Compound  Symmetry  Case  experiment  Functional  Result
Ga₁₂AuPtSr₂  I4/mmm  -  -  HSE  theoretical E_g 0.00 eV
antiperovskite Ba3SnO  Pm-3m  +3% biaxial strain in the (001) plane  unstrained Ba3SnO (Pm-3m): volume = 32.34 Å³/atom (diffraction)  PET-MAD-S 1.6 (machine-learned potential)  V/N 33.8 A^3/atom
yttrium disilicate  Fd3̄m  +1% uniaxial strain along [110]  -  mTASK  theoretical E_g 6.92 eV
PdPtIr₂  P4/mmm  on the lattice of Ir2PtNi  -  r²SCAN+rVV10  D(E) averaged from about 0.2 eV below to about 0.2 eV above E_F 0.974 states/eV per atom; mean magnitude of the group velocity on the Fermi surface 4.642 10⁵ m/s